Q: What does r²SCAN+D3(BJ) give for C substituting for N (site 3 of 5) in Ga6N5P in Cm (1 in 10) (remark: doubtful)?
A: The substitution energy is 2.2 eV.

Q: What does r²SCAN give for MnFe2Co (010) in Imm2, #44 (6.0 Å film)?
A: The net magnetization is 2.8 μ_B/atom.

Q: What does MACE-MPA-0 (machine-learned potential) give for TaVN2 in P-6, #174?
A: The volume is 10 Å^3/atom.

Task: estimate the PBE result for an Au atom occupying a Bi lattice site (AuBi) in MgBi in P-6m2, #187 (under +1% of biaxial strain in the (0001) plane, 1 in 18) (remark: doubtful: it includes the strain energy of another functional's geometry).
Answer: substitution energy -0.7 eV

Task: estimate the LDA result for a sheet of Ge2Al2S5 in P-3m1 (1 layer).
Answer: EA 5.5 eV

Task: estimate the PBE result for neutral interstitial Si (Si_i) in GeSi4 in Cm, #8 (30-atom cell, Si-rich).
Answer: formation energy 3.7 eV

Task: estimate the PBEsol result for YAlN2 in P3m1, #156.
Answer: E_form -1.3 eV per atom

Q: What does PBEsol give for an As atom occupying a Se lattice site (AsSe) (10-fold site) in a sheet of PdTa2S4Se2 (16.7% As)?
A: The mean density of states in a window of roughly ±0.4 eV centred on EF is 0.265 states/eV per atom.

Q: What does PBE give for GePb2 in I-4m2, #119?
A: The unit-cell parameter a is 4.651 Å and the c-axis lattice parameter is 20.44 Å.

Q: What does PBE+D3(BJ) give for a two-dimensional structure of AlVSe2Te2 in Pm, #6 (2 layers) (remark: doubtful)?
A: The work function φ is 5.2 eV.

Q: What does r²SCAN give for a Zr atom occupying a Ta lattice site (ZrTa) in TaSiAs in P4/nmm, #129 (25% Zr)?
A: The mean density of states in a window of roughly ±0.4 eV centred on EF is 0.234 states/eV per atom.

Q: What does PBEsol give for a neutral Si vacancy (VSi) (site 1 of 13) in GeSi13 in R3m, #160 (42-atom cell)?
A: The mean outward relaxation of the nearest neighbours around the defect is -0.482 Å and the maximum host-atom displacement is 1.117 Å.

Task: estimate the PBE result for an Ag atom occupying a Mg lattice site (AgMg) in CaMgF4 in Cmmm, #65 (1 in 4).
Answer: unit-cell parameter a 6.982 Å, lattice parameter b 7.161 Å, c-axis lattice parameter 3.436 Å, avg. dopant–NN distance (6 neighbors) 2.299 Å and lattice volume change on a per-atom basis 3.671 %

Task: estimate the revTPSS result for Si5Ge4Sn in Imm2, #44 (remark: doubtful: it includes the strain energy of another functional's geometry).
Answer: E_form 0.1 eV per atom

Q: What does SCAN give for a neutral O interstitial in HfTi2C3 in P-3m1 (24-atom cell, from the pure elements) (remark: doubtful: it includes the strain energy of another functional's geometry)?
A: The formation energy is 1.1 eV.

Task: estimate the PBEsol result for a Ga atom occupying an Al lattice site (GaAl) (site 2 of 3) in Hf8Al3Ge in P422, #89 (1 in 6).
Answer: mean density of states in a window of roughly ±0.4 eV centred on EF 0.831 states/eV per atom

Task: estimate the PBE result for CuZnSn (110) in Fmmm, #69 (6.8 Å film).
Answer: surface energy γ 0.6 J/m2

Task: estimate the PBEsol result for Si3GeSn2 (100) in I-4m2, #119 (6.2 Å film, hydrogen-capped).
Answer: EA 3.6 eV

Q: What does PBEsol give for a neutral Si vacancy (VSi) (site 1 of 3) in Ti4Si3Ge in P2/m, #10 (32-atom cell, from the pure elements)?
A: The formation energy is 2.4 eV.

Task: estimate the LDA result for PtPdNi2Si2Ge2 in Pm, #6 (remark: doubtful: it includes the strain energy of another functional's geometry).
Answer: PtPdNi2Si4–PtPdNi2Ge4 mixing energy (Pm endmembers as reference) 23.51 meV/atom

Q: What does PBE give for TaNbSi in P3m1, #156?
A: The bulk modulus is 161 GPa.

Q: What does HSE06@PBE give for wurtzite GeC (10-10) (14.0 Å film, hydrogen-capped)?
A: The ionization potential (IP) is 4.9 eV.

Q: What does WC give for hexagonal Ni3Sn (0001) (4.2 Å film) (remark: doubtful: it includes the strain energy of another functional's geometry)?
A: The surface energy γ is 1.6 J/m2.

Task: estimate the revPBE result for ScGaIn2O6 in R3, #146.
Answer: ScInO3–GaInO3 mixing energy (R3c endmembers as reference) 2.447 meV/atom

Task: estimate the r²SCAN result for wurtzite AlN (10-10) (13.5 Å film).
Answer: calculated smallest direct gap 3.284 eV
In experiments on bulk AlN (hexagonal, P63mc), the band gap is 6.0 eV.

Task: estimate the LDA result for VTaC2 (10-10) in R-3m, #166 (3.5 Å film) (remark: doubtful: it includes the strain energy of another functional's geometry).
Answer: surface energy γ 3.4 J/m2

Q: What does LDA give for a Tl atom occupying a Sn lattice site (TlSn) in Pb2SnSe3 in P-1, #2 (1 in 4)?
A: The unit-cell parameter a is 4.245 Å, the lattice parameter b is 7.286 Å, the c-axis lattice parameter is 11.24 Å, the avg. dopant–NN distance (6 neighbors) is 3.060 Å and the lattice volume change on a per-atom basis is 0.414 %.

Task: estimate the SevenNet-0 (machine-learned potential) result for cementite (Fe3C) in Pnma, #62.
Answer: volume 9 Å^3/atom
As measured, it has a volume of 9.69 Å³/atom (240 K, diffraction).

Task: estimate the PBE result for Cd3HgZnTe5 in Cm, #8.
Answer: me* 0.04 mₑ

Q: What does PBE give for a (010)-oriented surface of baddeleyite (ZrO2) (10.5 Å film)?
A: The ionization potential (IP) is 3.6 eV.

Task: estimate the SCAN result for the (11-20) surface of Cd3Zn2S3Se2 in R3m (8.1 Å film) (remark: doubtful: it includes the strain energy of another functional's geometry).
Answer: surface energy γ 0.4 J/m2

Q: What does PBEsol give for LuInAl2O6 in R3, #146?
A: The me* is 0.35 mₑ.